{"compound": "α-BeCl2", "space_group": "Ibam", "experiment": "volume 22.58 Å³/atom (diffraction)", "method": "PBE+D3(BJ)", "volume [Å³ per atom]": 22.1}
{"compound": "GeTiZr", "space_group": "Cmcm, No. 63", "method": "PET-OMAD-S (machine-learned potential)", "volume [Å³ per atom]": 17.8}
{"compound": "GaAlAsP", "space_group": "P-4m2", "system": "2 + 2 superlattice", "method": "GFN1-xTB (tight binding)", "volume [Å³ per atom]": 22.3}
{"compound": "BrIP2Ti4", "space_group": "P-6m2, No. 187", "system": "SL with (m, n) = (2, 2)", "method": "GGA-PBE", "volume [Å³ per atom]": 18.0}
{"compound": "BaHfO6SrZr", "space_group": "R-3m, No. 166", "system": "SL with (m, n) = (2, 2)", "method": "CHGNet 0.3.0 (machine-learned potential)", "volume [Å³ per atom]": 14.8}
{"compound": "CdMg2S4Zn", "space_group": "C2/m, No. 12", "method": "MACE-MPA-0+D3(BJ) (machine-learned potential)", "volume [Å³ per atom]": 17.5}
{"compound": "GeSeSnTe", "space_group": "Pm, No. 6", "method": "rVV10", "volume [Å³ per atom]": 29.7}
{"compound": "NiPtZn2", "space_group": "Pmmm, No. 47", "method": "MACE-MPA-0 (machine-learned potential)", "volume [Å³ per atom]": 13.5}
{"compound": "Cd4S2SeTe", "space_group": "Pm, No. 6", "system": "SL with (m, n) = (2, 2)", "method": "Stillinger-Weber (force field)", "volume [Å³ per atom]": 27.7}
{"compound": "Cd2S2TeZn", "space_group": "Imm2, No. 44", "method": "SevenNet-0 (machine-learned potential)", "volume [Å³ per atom]": 27.2}
{"compound": "Al2As2GaSb2Ti", "space_group": "Pmm2, No. 25", "system": "SL with (m, n) = (4, 4)", "method": "PET-OMat-S (machine-learned potential)", "volume [Å³ per atom]": 27.2}
{"compound": "rubidium niobate", "space_group": "P4mm, No. 99", "experiment": "RbNbO3 (P-1): volume 17.27 Å³/atom (diffraction)", "method": "GGA-PBE", "volume [Å³ per atom]": 17.0}
{"compound": "zinc-blende AlP", "space_group": "F-43m", "method": "GGA-PBE", "volume [Å³ per atom]": 20.9}
{"compound": "ordered Sn0.5Ge0.5O2", "space_group": "P-421m, No. 113", "method": "MACE-MPA-0+D3(BJ) (machine-learned potential)", "volume [Å³ per atom]": 10.9}
{"compound": "Ag4LaTh", "space_group": "P6/mmm, No. 191", "system": "SL with (m, n) = (1, 1)", "method": "GGA-PBEsol", "volume [Å³ per atom]": 22.6}
{"compound": "BaTaO3", "space_group": "Pm-3m", "method": "GGA-PBEsol", "volume [Å³ per atom]": 13.6}
{"compound": "nickel", "experiment": "volume 10.94 Å³/atom (293 K, diffraction)", "method": "MACE-MPA-0 (machine-learned potential)", "volume [Å³ per atom]": 10.9}
{"compound": "Hg4SSe2Te", "space_group": "P3m1, No. 156", "system": "SL with (m, n) = (1, 1)", "method": "MACE-MPA-0 (machine-learned potential)", "volume [Å³ per atom]": 31.5}
{"compound": "C4Cs4PdPt", "space_group": "P-3m1, No. 164", "system": "SL with (m, n) = (1, 1)", "method": "GGA-PBE", "volume [Å³ per atom]": 30.3}
{"compound": "Cu3Ir2Ni3", "space_group": "P2/m, No. 10", "system": "SL with (m, n) = (3, 3)", "method": "GGA-PBE", "volume [Å³ per atom]": 12.5}
{"compound": "Ru2TaTi", "space_group": "P4/mmm, No. 123", "method": "GGA-PBE", "volume [Å³ per atom]": 15.3}
{"compound": "O6Sr2TiZr", "space_group": "P4/mmm, No. 123", "system": "SL with (m, n) = (1, 1)", "method": "PET-OMAD-S (machine-learned potential)", "volume [Å³ per atom]": 13.0}
{"compound": "Li6O2BrCl", "space_group": "P4/mmm", "system": "1 + 1 superlattice", "method": "r²SCAN", "volume [Å³ per atom]": 11.8}
{"compound": "fcc calcium", "experiment": "volume 43.34 Å³/atom (diffraction)", "method": "PBE+D3", "volume [Å³ per atom]": 41.4}
{"compound": "IrPt", "space_group": "P-3m1", "system": "4 + 4 superlattice", "method": "GGA-PBEsol", "volume [Å³ per atom]": 14.6}
{"compound": "hcp lithium metal", "space_group": "P63/mmc, No. 194", "experiment": "volume 21.34 Å³/atom (78 K, diffraction)", "method": "PET-OMAD-S (machine-learned potential)", "volume [Å³ per atom]": 20.3}
{"compound": "AsIn4PSb2", "space_group": "Pm, No. 6", "system": "SL with (m, n) = (1, 1)", "method": "SevenNet-0 (machine-learned potential)", "volume [Å³ per atom]": 32.2}
{"compound": "Hf4Pt2AlGa", "space_group": "Pmmm", "system": "1 + 1 superlattice", "method": "r²SCAN", "volume [Å³ per atom]": 18.0}
{"compound": "AlCuNi", "space_group": "P3m1, No. 156", "method": "PW91", "volume [Å³ per atom]": 12.5}
{"compound": "ordered Ge0.5Si0.5O2", "space_group": "Pmn21, No. 31", "method": "rigid-ion Morse (force field)", "volume [Å³ per atom]": 8.9}
{"compound": "Al2CNTi4", "space_group": "P-3m1, No. 164", "system": "SL with (m, n) = (1, 1)", "method": "GGA-PBE", "volume [Å³ per atom]": 13.6}
{"compound": "TiVGe2Si2", "space_group": "F222", "system": "1 + 1 superlattice", "method": "r²SCAN", "volume [Å³ per atom]": 14.1}